First-principles data

Compound & Space group & System & Theory & Remark & Result & observed \\
\hline
SrMgH4 & Cmc2_1, orthorhombic & under 2 GPa & HSE06@PBE & - & calculated smallest direct gap 4.208 eV & - \\
W2CSi & R-3m, rhombohedral & - & SCAN & - & density of states within about 0.2 eV of the Fermi level 0.517 states/eV per atom; mean Fermi velocity 5.339 10⁵ m/s & - \\
Al2Cu & P-3m1 & +2% biaxial strain in the (0001) plane & DFT (PBE) & doubtful & mean Fermi velocity 9.927 10⁵ m/s & - \\
TiSnS4 & Cm, monoclinic & ε_biax = -1% in the (100) plane & PBE+D3(BJ) & - & volume 20.4 Å³/atom & - \\
NbAl12 & Im-3 & - & MACE-MPA-0 (machine-learned potential) & - & shear modulus (Hill average) 38.17 GPa; Young's modulus (Hill average) 99.90 GPa; elastic constant C11 135.9 GPa; elastic constant C12 62.40 GPa; elastic constant C44 39.14 GPa & - \\
AsSbSTe2 & - & sheet & DFT (PBEsol) & - & calculated smallest direct gap 0.702 eV & - \\
Pt3TeS2Se3 & - & sheet, in-plane ε_xx = ε_yy = -2% & DFT (LDA) & - & ionization energy 5.68 eV & - \\
SiC & P-6m2, hexagonal & - & DFT (PBEsol) & - & density of states within about 0.2 eV of the Fermi level 0.283 states/eV per atom; mean Fermi velocity 10.85 10⁵ m/s; energy relative to the P3m1 structure 1234 meV/atom & - \\
Pt2Co2SiGe3 & Pm, monoclinic & - & MACE-MPA-0 (machine-learned potential) & without LO-TO splitting & highest zone-center phonon frequency 393 cm-1 & - \\
KScSiO4 & P6_3, hexagonal & - & SevenNet-l3i5 (machine-learned potential) & - & elastic constant C11 57.15 GPa; elastic constant C12 19.87 GPa; elastic constant C13 10.79 GPa; elastic constant C33 65.16 GPa; elastic constant C44 -93.08 GPa & - \\
WMo3S8 & P-6m2, hexagonal & +1.5% strain along the [11-20] axis, no transverse cell relaxation & WC & - & calculated smallest direct gap 1.476 eV & - \\
TiRuO3 & Cc & - & PBE+U & - & energy relative to the R3c structure -1.61 meV/atom & - \\
Fe4Co3Pd & P4/mmm, tetragonal & - & PET-OMat-S (machine-learned potential) & - & shear modulus (Hill average) 58.02 GPa; Young's modulus (Hill average) 156.5 GPa; elastic constant C11 260.8 GPa; elastic constant C12 87.08 GPa; elastic constant C13 162.5 GPa; elastic constant C33 212.5 GPa & - \\
hexagonal MoP & - & - & DFT (r2SCAN) & - & lowest optical phonon at the zone centre (negative if imaginary) 395.8 cm⁻¹ & - \\
tetragonal BaTiO3 & P4mm, tetragonal & - & WC & doubtful: it includes the strain energy of another functional's geometry & energy relative to the Amm2 structure 0.72 meV/atom & - \\
Ca2ZrTiO6 & P4/mmm, tetragonal & - & DFT (PBEsol) & - & mean electron effective mass 0.65 m_e & - \\
Ruddlesden-Popper Sr2SnO4 & I4/mmm, tetragonal & ε_biax = +2.4% in the (100) plane & DFT (PBE) & - & calculated smallest direct gap 2.934 eV & unstrained Sr2SnO4 (Cmce): optical gap 4.6 eV (roughly, at an unstated temperature, by optical absorption) \\
marcasite-type OsP2 & - & under uniaxial strain of +2% in the [100] direction & DFT (PBEsol) & without LO-TO splitting & highest zone-center phonon frequency 531 cm-1 & - \\
Ta3SbO10 & Pm, monoclinic & under uniaxial strain of +1.5% in the [010] direction & PET-OMat-S+D3(BJ) (machine-learned potential) & - & energy relative to the unstrained cell 5.685 meV/atom; uniaxial stress, positive in tension 8.914 GPa & - \\
InGaSb2 & P3m1 & - & DFT (PBE) & doubtful & shear modulus (Hill average) 22.43 GPa; Young's modulus (Hill average) 56.57 GPa; elastic constant C11 71.29 GPa; elastic constant C12 26.00 GPa; elastic constant C13 18.50 GPa; elastic constant C33 86.98 GPa & - \\
α-MnTe & - & ε_biax = +2.4% in the (0001) plane & DFT (PBE) & - & volume 24.1 Å³/atom & unstrained MnTe (P63/mmc): volume 25.20 Å³/atom (diffraction) \\
CuPt-ordered GaAlAs2 & - & - & DFT (LDA) & - & bulk modulus 68 GPa & - \\
TiCl4 & P2/c, monoclinic & -2.4% biaxial strain parallel to (001), zero out-of-plane strain & PBE+D3(BJ) & - & calculated band gap 2.35 eV & - \\
Sn3S2Se4 & R3, rhombohedral & - & PBE+D3(BJ) & - & formation energy -0.41 eV/atom & - \\